Simulation summary

With PET-OMat-S (machine-learned potential), we obtain for CdSSnTe in R3m a formation energy from the elements of -0.35 eV atom⁻¹.
Calculations on Ag₄O₄PbSr in C2 ((010) in-plane biaxial strain of +1.5%) with PBE yield a longest Ag bond length in the first coordination shell of 2.113 angstrom and a strain along the (010) plane normal of -2.361 %.
Calculations on antiperovskite BiCa₃N (constrained to the Ca₃AuN lattice) with SevenNet-l3i5 (machine-learned potential) yield a G_VRH of 40.87 GPa, a Hill-averaged Young's modulus of 102.0 GPa, an elastic constant C11 of 122.0 GPa, an elastic constant C12 of 39.85 GPa and an elastic constant C44 of 40.72 GPa.
With PBEsol, we obtain for TiFeO3 in R3c (remark: doubtful: it includes the strain energy of another functional's geometry) a structural energy difference relative to the Cmcm form of -96.99 meV per atom.
Calculations on Sb₂Se₂Te in R3m ((0001) in-plane biaxial strain of +3%) with PET-MAD-S 1.6+D3(BJ) (machine-learned potential) (remark: without LO-TO splitting) yield a highest phonon wavenumber at q = 0 (without LO–TO splitting) of 183 cm-1.
Calculations on ordered Hf₀.₂₅Zr₀.₇₅N in C2/m (ε_[100] = +1.2%, uniaxial) with vdW-DF-cx yield a DOS within ~0.4 eV of EF of 0.312 states/eV per atom.
With PBE+D2, we obtain for ScIn3N4 in Pm-3m a computed band gap of 0.23 eV.
Calculations on Ni2CuSn in Amm2 with r²SCAN yield an average volume per atom of 12.9 Å³ per atom. Experiment gives Ni2CuSn (Fm-3m) a volume of 13.05 Å³/atom (diffraction).
Calculations on Al₂CS in R-3m with PET-MAD-S 1.6 (machine-learned potential) yield a formation energy from the elements of -0.52 eV atom⁻¹.
Calculations on C₂GaTi₄Zn in P-6m2 with PET-OMat-S (machine-learned potential) (remark: without LO-TO splitting) yield a highest phonon wavenumber at q = 0 (without LO–TO splitting) of 640 cm-1.
With RPBE, we obtain for O₅Ta₂ in Cmmm (ε_[001] = -1.5%, uniaxial) a strain energy of 7.445 meV per atom and a uniaxial stress (tension positive) of -11.05 GPa.
Calculations on CaF2 in Fm-3m (+1% uniaxial strain along [001]) with PBEsol yield a mass per unit volume of 3.227 g/cm3, a mean NN distance of 2.354 angstrom, a minimum first-shell distance around F of 2.354 angstrom, a longest F bond length in the first coordination shell of 2.354 angstrom and a strain averaged over the two transverse directions of -0.222 %. Experimentally, unstrained CaF2 (cubic, Fm-3m) has a density of 3.18 g/cm³ (293 K).
Calculations on Mo2S3Te in P-6m2 (-1% biaxial strain in the (0001) plane) with PBE+D3(BJ) yield a strain along the (0001) plane normal of 0.448 %.
Calculations on Na₃Sb in Pmm2 with LDA yield an average volume per atom of 26.9 Å³ per atom. In experiments on Na3Sb (P63/mmc), the volume is 29.48 Å³/atom (diffraction).
Calculations on Al₉Pt₂ in P2₁/c with PET-OMat-S (machine-learned potential) yield a G_VRH of 46.05 GPa and a Hill-averaged Young's modulus of 121.2 GPa.
Calculations on Ta2Nb4AsP5 in Cm (-1% uniaxial strain along [010]) with r²SCAN yield an average volume per atom of 16.1 Å³ per atom.